Computed values

According to DFT (r2SCAN), Al5Ga2P6As [R3m] (remark: doubtful: it includes the strain energy of another functional's geometry) has a formation energy of -0.66 eV per atom. At the hybrid DFT (HSE06) level, K2NiPbO4 [P2/m, monoclinic] (ferromagnetic) (remark: doubtful: it includes the strain energy of another functional's geometry) shows a formation energy of -1.23 eV per atom. As measured, Cu2ZnSnS4 (I-4) has a formation enthalpy of -468 kJ/mol (at 298 K, by reaction calorimetry from simple sulphides). At the PET-OMAD-S (machine-learned potential) level, PMCA Cu2ZnSnS4 shows a formation energy of -0.49 eV per atom. According to DFT (PBEsol), a sheet of Tl3Ga3Se4Te2 has a formation energy of -0.25 eV per atom. According to r²SCAN+D3(BJ), BiSb7O12 [P1, triclinic] (remark: doubtful: it relaxed to a cell whose proportions differ from the given one's by over 8%) has a formation energy of -1.43 eV per atom. According to OFR2, Cr2Co [Fd-3m, cubic] has a formation energy of 0.31 eV per atom. At the WC level, La2PdZnO6 [R-3, rhombohedral] shows a formation energy of -2.23 eV per atom. At the PET-OMAD-S+D3(BJ) (machine-learned potential) level, Sb4TeSe3Cl4 [P3m1] shows a formation energy of -0.52 eV per atom. At the MACE-MPA-0 (machine-learned potential) level, Y6HgIn5 [Cmmm, orthorhombic] shows a formation energy of -0.51 eV per atom. According to DFT (r2SCAN), CaGa2S4 [I4/m] has a formation energy of -1.25 eV per atom. At the SevenNet-0 (machine-learned potential) level, Ca2LuRuO6 [C2/m, monoclinic] shows a formation energy of -2.50 eV per atom. According to DFT (r2SCAN), ordered GeS0.2Te0.8 [R-3m, rhombohedral] has a formation energy of -0.01 eV per atom. At the SevenNet-0 (machine-learned potential) level, MgBeZn4Se6 [P3m1, trigonal] shows a formation energy of -0.79 eV per atom. According to PET-OMat-S (machine-learned potential), ordered Y2Ga0.5Sc0.5N3 [C2/m, monoclinic] has a formation energy of -1.43 eV per atom. According to DFT (r2SCAN), CdMn2Rh3 [P4/mmm] has a formation energy of -0.32 eV per atom. At the TPSS level, MnVB6 [Cm, monoclinic] (remark: doubtful: it includes the strain energy of another functional's geometry) shows a formation energy of -0.37 eV per atom. According to SevenNet-l3i5 (machine-learned potential), La2YLi3O6 [C2/m, monoclinic] has a formation energy of -2.76 eV per atom. According to SevenNet-0 (machine-learned potential), Pb7S3SeTe3 [R3m, rhombohedral] has a formation energy of -0.49 eV per atom. According to DFT (LDA), LaAu4Ag [F-43m, cubic] has a formation energy of -0.47 eV per atom. At the PET-OMat-S (machine-learned potential) level, SbPSe [P4/nmm, tetragonal] shows a formation energy of 0.12 eV per atom. According to SevenNet-0 (machine-learned potential), ordered In0.25Al0.75As0.5P0.5 [Pm, monoclinic] has a formation energy of -0.48 eV per atom. According to OFR2, CaCuBi [P4/nmm, tetragonal] has a formation energy of -0.50 eV per atom. At the SevenNet-0 (machine-learned potential) level, ordered GeMgS0.5Te1.5 [P4/mmm, tetragonal] shows a formation energy of -0.50 eV per atom. According to SCAN+rVV10, ScSbSeTe2 [R3m, rhombohedral] has a formation energy of -0.85 eV per atom. At the DFT (r2SCAN) level, Hf3PtCu2Zn3 [P-62m] shows a formation energy of -0.42 eV per atom. According to DFT (r2SCAN), Fe5Sn [Cmmm, orthorhombic] (remark: doubtful: it includes the strain energy of another functional's geometry) has a formation energy of 0.13 eV per atom. According to rVV10, ordered TiBr2.5Cl0.5 [Amm2, orthorhombic] has a formation energy of -1.57 eV per atom. At the r²SCAN+SOC level, La3RhS2 [I4/mmm] shows a formation energy of -1.85 eV per atom. At the PET-OMat-S (machine-learned potential) level, Ti4CoCu3 [Pmm2, orthorhombic] shows a formation energy of -0.16 eV per atom. According to MACE-MPA-0 (machine-learned potential), AlLu2TaO7 [Cmcm] has a formation energy of -3.16 eV per atom. At the DFT (PBEsol) level, SrAgTeI [P4/nmm] shows a formation energy of -1.03 eV per atom. When BeLi2F4 (hexagonal, R-3) is measured, the formation enthalpy is -2272.7 kJ/mol (298 K). At the DFT (PBEsol) level, BeLi2F4 [I-42m, tetragonal] shows a formation energy of -3.02 eV per atom.